Computed values

AM05 run on InBeN in Cmce finished: mean density of states in a window of roughly ±0.4 eV centred on EF = 0.097 states/eV per atom
PBEsol run on zirconium nitride in P63/mmc, initially P63/mmc finished: mean density of states in a window of roughly ±0.2 eV centred on EF = 0.263 states/eV per atom
HSE06 run on Ag2MnN2 in P-3m1 finished: largest on-site spin moment = 2.763 μ_B
PET-OMat-S (machine-learned potential) run on Ta2NbMoCo8 in P3m1 finished: volume = 12.5 Å3/atom
PBE run on VAu2Cu in Fmmm finished: largest on-site spin moment = 2.350 μ_B
LDA run on MgSnPbBr6 in P312, under 8 GPa finished: volume = 26.0 Å3/atom
PBE+D3(BJ) run on CdI2-type platinum diselenide, under biaxial strain of -0.75% in the (0001) plane finished: lattice strain Δd/d0 of the (0001) planes = 1.088 %
PBE run on CrMoN2 in P-3m1, -3% (10-10) biaxial strain, out-of-plane dimension fixed (remark: doubtful) finished: mean nearest-neighbor separation = 2.027 Å, shortest center-to-vertex distance in the N coordination polyhedron = 1.995 Å, largest N–ligand distance in the first coordination shell = 2.131 Å
PET-OMat-S (machine-learned potential) run on CuAu-ordered Ga2SbAs in P-4m2, under biaxial strain of +1% in the (001) plane finished: strain energy Es = 1.422 meV/atom, mean biaxial stress (tension positive) = 0.831 GPa
PBEsol run on La2TiBiO6 in R3, at 4 GPa finished: volume = 14.4 Å3/atom
PBE run on CuS in P42/mmc, at 10 GPa finished: volume = 16.4 Å3/atom; vs lab value: CuS (P63/mmc) at ambient pressure: volume 17.01 Å³/atom (diffraction)
PBE run on Cd2SeS in Pmn21, +1.5% (001) biaxial strain, out-of-plane dimension fixed (remark: doubtful) finished: total (electronic + ionic) dielectric constant = 12.3
PBE+D3(BJ) run on KSr2AsCl2 in P-6m2 finished: minimum optical phonon frequency ω_min at the Γ point (imaginary modes negative) = 50.10 cm⁻¹
rSCAN run on TaVN2 in Imm2 (remark: doubtful: it includes the strain energy of another functional's geometry) finished: ΔEf = -1.36 eV/atom
LDA run on Ga4SeS3, sheet, +1.6% in-plane uniaxial strain perpendicular to the shortest lattice vector, other dimensions fixed finished: electron effective mass = 0.19 m0
PBEsol+D3 run on GeSiO4 in Cmmm, uniaxially strained by -1.2% along [100] finished: calculated band-gap energy = 2.54 eV
HSE06 run on rock-salt zinc oxide in Fm-3m finished: calculated band-gap energy = 2.67 eV; vs lab value: ZnO (P63mc): band gap 3.2 eV (bulk)
LDA run on HgTiO2Cl2 in Pmm2 (remark: doubtful: it includes the strain energy of another functional's geometry) finished: ΔEf = -1.83 eV/atom
PET-MAD-S 1.6 (machine-learned potential) run on Mg2ZnO3 in P-3m1, -1% biaxial strain in the (11-20) plane finished: volume = 9.3 Å3/atom
PBEsol run on monoclinic hafnium oxide, under biaxial strain of +1.5% in the (001) plane (remark: doubtful) finished: directionally averaged hole effective mass (harmonic mean) = 2.485 m0
PBE+U run on KBa4V3O12 in Im-3m finished: ΔEf = -2.67 eV/atom
revTPSS run on indium antimonide finished: volume = 35.1 Å3/atom; vs lab value: volume 34.12 Å³/atom (diffraction)
Vashishta (force field) run on SiO2 in Fd-3m finished: volume = 17.3 Å3/atom; vs lab value: volume 15.04 Å³/atom (diffraction)
PBEsol run on TiNbCo4 in Pmma, under biaxial strain of +0.8% in the (010) plane finished: mean density of states in a window of roughly ±0.4 eV centred on EF = 1.452 states/eV per atom, spin polarisation in the vicinity of the Fermi level = -12.10 %, largest on-site spin moment = 0.475 μ_B, strain energy Es = 1.885 meV/atom, mean biaxial stress (tension positive) = 3.408 GPa